{"formula": "rhombohedral Ag2Cr3TaS8 (silver chromium tantalum sulfide)", "sg": "R-3m", "xc": "r2SCAN", "elongation of the equilibrium shape": 1.01, "flatness of the equilibrium shape": 1, "share of the equilibrium shape on its main form of face [%]": 41, "mean surface energy of the equilibrium shape [J/m²]": 0.71, "formation energy of a 5 nm particle [eV per atom]": -0.778, "sphericity of the equilibrium shape": 0.96}
{"formula": "hexagonal Ta5Al3B (tantalum aluminum boride)", "sg": "P63/mcm", "xc": "r2SCAN", "density [g/cm³]": 11.80, "energy above competing phases [meV/atom]": -4, "cohesive energy [eV/atom]": 6.75, "states at Fermi level [per eV per atom]": 0.24}
{"formula": "tetragonal intermetallic Fe8Pt", "sg": "I4/mmm", "case": "P_i", "xc": "r2SCAN", "binding energy of one added P atom [eV]": -1.92, "volume that one added P atom takes up [Å³]": 18.1, "change of the cell's net moment with one P atom added [μB]": -0.37}
{"formula": "rhombohedral ordered PbTe0.8Se0.2", "sg": "R-3m", "xc": "HSE06", "theoretical band gap [eV]": 1.00}
{"formula": "tetragonal Y3Si6N11", "sg": "P4bm", "xc": "G₀W₀@r²SCAN", "theoretical excess of the least direct gap over the band gap by G0W0, before the exciton [eV]": 0.06}
{"formula": "orthorhombic Zr4SiAs", "sg": "Pmc21", "case": "(021) surface plane", "xc": "r2SCAN", "surface energy [J/m2]": 1.74}
{"formula": "monoclinic CuV3O8 (copper vanadium oxide)", "sg": "C2/m", "case": "(110) surface plane", "xc": "HSE06, as a correction to r²SCAN+rVV10", "remark": "the crystal distorts in a learned potential", "ionisation energy by HSE06 [eV]": 7.89, "electron affinity by HSE06 at the most stable face [eV]": 5.64}
{"formula": "tetragonal Al2GeTe", "sg": "I-42d", "xc": "HSE06 with spin-orbit coupling where it matters, at 300 K", "density-of-states mass of the holes in HSE06 [mₑ]": 0.39}
{"formula": "orthorhombic Mn2B3 (manganese boride)", "sg": "Cmcm", "xc": "r²SCAN+rVV10", "remark": "the magnetic order is undecided", "net magnetic moment [μB/atom]": 0.92}
{"formula": "Y3AlO", "sg": "Pm-3m", "xc": "r²SCAN+rVV10", "shear modulus [GPa]": 56, "Young's modulus [GPa]": 140}
{"formula": "cubic Lu2Co2O7 (lutetium cobalt oxide)", "sg": "Fd-3m", "xc": "r2SCAN", "bulk modulus [GPa]": 221}
{"formula": "Mn6Co5Ge", "sg": "Imm2", "xc": "r2SCAN", "shear modulus [GPa]": 101, "Young's modulus [GPa]": 250}
{"formula": "chalcopyrite MgSiN2", "sg": "I-42d", "xc": "HSE06", "theoretical least direct gap [eV]": 4.96, "measured": "MgSiN2 (Pna21): smallest direct gap 6.35 eV (film, optical transmittance)"}
{"formula": "γ-Y2Si2O7", "sg": "P21/c", "case": "H_i", "xc": "r²SCAN, against HSE06's band edges", "defect's donor level, below the conduction-band bottom [eV]": 2.46, "defect's deepest level, from the nearer band edge [eV]": 2.46, "defect's acceptor level, above the valence-band top [eV]": 4.26, "formation energy of interstitial H⁺ at the valence-band top, from H2 gas [eV]": -2.08}
{"formula": "Co2SiO4", "sg": "Fd-3m", "case": "(100) surface", "xc": "r2SCAN", "ionization energy [eV]": 5.85}
{"formula": "Ruddlesden-Popper Ba2SnO4", "xc": "G0W0 with the Bethe-Salpeter equation (from r²SCAN)", "remark": "estimated for the indirect exciton, with the direct one at 4.79 eV", "theoretical optical gap by G0W0 and the Bethe-Salpeter equation [eV]": 4.42}
{"formula": "cubic intermetallic Mg2Zn11", "sg": "Pm-3", "xc": "r²SCAN+rVV10", "density [g/cm³]": 6.55, "energy above competing phases [meV/atom]": -6, "cohesive energy [eV/atom]": 1.78, "states at Fermi level [per eV per atom]": 0.20}
{"formula": "orthorhombic Ti2Ta3B6 (titanium tantalum boride)", "sg": "Amm2", "case": "(110) surface plane", "xc": "r2SCAN", "surface energy [J/m2]": 3.38}
{"formula": "rhombohedral Sn2O3 (tin oxide)", "sg": "R-3", "case": "vanadium on the Sn site", "xc": "the study of a defect in HSE06 (with r²SCAN+rVV10's lattice and size correction)", "defect's acceptor level by HSE06, above the valence-band top [eV]": 0.96, "defect's deepest level by HSE06, from the nearer band edge [eV]": 0.96}
{"formula": "Zr9C4O2", "sg": "C2/m", "case": "(310) surface", "xc": "r2SCAN", "work function [eV]": 3.27}
{"formula": "double perovskite Ca3TeO6", "xc": "HSE06", "theoretical least direct gap [eV]": 5.83, "theoretical band gap with spin-orbit coupling [eV]": 5.53}
{"formula": "tetragonal intermetallic CaPd6Bi", "sg": "P4/mmm", "xc": "r2SCAN", "density [g/cm³]": 10.76, "energy above competing phases [meV/atom]": 22, "cohesive energy [eV/atom]": 4.02, "states at Fermi level [per eV per atom]": 0.39}
{"formula": "SnSi7", "sg": "P-43m", "xc": "r2SCAN", "bulk modulus [GPa]": 87}
{"formula": "trigonal BaLa8CoSi6O26", "sg": "P3", "xc": "r2SCAN", "volume [Å³/atom]": 13.8}